Simulation summary

When Lu (space group #194) is calculated with GGA-PBEsol, the Debye temperature from elastic wave velocities is 199.8 K. Experimentally, Lu (P63/mmc) has a Debye temperature of 184 K (from ultrasonic elastic constants). When MgGeN2 (space group #156) (+0.75% biaxial strain in the (0001) plane) is calculated with GGA-PBEsol, the Debye temperature from elastic wave velocities is 584.1 K. We ran GGA-PBEsol on Cs3LiF4 (space group Pm-3m) and found that its Debye temperature from elastic wave velocities is 197.2 K. When SrPb (space group #63) is calculated with GGA-PBEsol, the Debye temperature from elastic wave velocities is 162.9 K. When Cd2ZnTe3 (space group #119) is calculated with GGA-PBEsol, the Debye temperature from elastic wave velocities is 178.2 K. We ran GGA-PBEsol on LuLi (space group Pm-3m) and found that its Debye temperature from elastic wave velocities is 215.8 K. When hexagonal Ag2O is calculated with GGA-PBEsol, the Debye temperature from elastic wave velocities is 246.8 K. As measured, Ag2O (Pn-3m) has a Debye temperature of 90 K. When face-centered cubic Tc is calculated with GGA-PBE, the Debye temperature from elastic wave velocities is 473.5 K. In the lab, Tc (A3, P63/mmc) shows a Debye temperature of 411 K. We ran GGA-PBEsol on TiWRuIr (space group P4mm) and found that its Debye temperature from elastic wave velocities is 320.3 K. When Pt (space group #225) is calculated with r²SCAN, the Debye temperature from elastic wave velocities is 205.9 K. Measurements on it find a Debye temperature of 229 K (calorimetric, low-temperature limit). When TiCu2Al (space group P4mm) is calculated with r²SCAN, the Debye temperature from elastic wave velocities is 396.7 K. We ran GGA-PBEsol on α-MoB2 (space group P6/mmm) (at 20 GPa) and found that its Debye temperature from elastic wave velocities is 824.4 K. Experiment gives MoB2 (phase not stated) at ambient pressure a Debye temperature of 534 K (calorimetric, low temperature, acoustic modes only convention, low-temperature heat capacity). We ran GGA-PBEsol on ordered Si0.5Ge0.5 (space group #187) and found that its Debye temperature from elastic wave velocities is 448.9 K. We ran GGA-PBEsol on AlB2-type HfB2 (space group #191) and found that its Debye temperature from elastic wave velocities is 722.0 K. In the lab, it shows a Debye temperature of 550 K. We ran GGA-PBEsol on BeCdSSe (space group #156) and found that its Debye temperature from elastic wave velocities is 282.5 K. When AgCuRu (space group P3m1) is calculated with r²SCAN, the Debye temperature from elastic wave velocities is 317.4 K.